{"compound": "Zn5CdS4Se2", "space_group": "P3m1", "system": "+2.25% shear strain between [11-20] and [1-100]", "method": "Stillinger-Weber (force field)", "remark": "without LO-TO splitting", "maximum zone-center phonon frequency (no LO-TO splitting) [cm⁻¹]": 458}
{"compound": "InCaSr2O", "space_group": "P4/mmm", "method": "MS-PBEl", "remark": "doubtful", "electronic density of states near the Fermi level (within about 0.2 eV) [states/eV per atom]": 0.463}
{"compound": "PbHgS2", "space_group": "P3m1", "system": "on the lattice of CdHgS2", "method": "r2SCAN", "remark": "without LO-TO splitting", "maximum zone-center phonon frequency (no LO-TO splitting) [cm⁻¹]": 324}
{"compound": "Ac2NOBr", "space_group": "P3m1", "method": "r2SCAN", "unit-cell edge length a [Å]": 4.241, "length of lattice vector c [Å]": 7.919, "calculated density [g/cm^3]": 7.591, "average nearest-neighbor distance ⟨d_NN⟩ [Å]": 2.648, "average bond length from Br to its 18 closest atoms [Å]": 3.853}
{"compound": "K4OI2", "space_group": "I4/mmm", "method": "LDA", "calculated E_g (direct) [eV]": 1.197}
{"compound": "Sn2Pb3SeTe4", "space_group": "R-3m", "system": "+1.6% biaxial strain in the (11-20) plane", "method": "OFR2", "calculated band gap [eV]": 0.38}
{"compound": "CaRu2P2", "space_group": "I4/mmm", "method": "PET-OMAD-S (machine-learned potential)", "polycrystalline shear modulus in the Voigt-Reuss-Hill approximation [GPa]": 80.60, "VRH-averaged elastic modulus E [GPa]": 195.5, "elastic stiffness c11 [GPa]": 285.3, "elastic stiffness c12 [GPa]": 101.4, "elastic stiffness c13 [GPa]": 62.98, "elastic stiffness c33 [GPa]": 114.7}
{"compound": "CaIn2O4", "space_group": "Cmcm", "system": "+1% biaxial strain in the (100) plane", "method": "r²SCANh", "calculated band gap [eV]": 3.10, "measured": "unstrained CaIn2O4 (orthorhombic, Pnma): band gap 3.88 eV (powder, diffuse reflectance)"}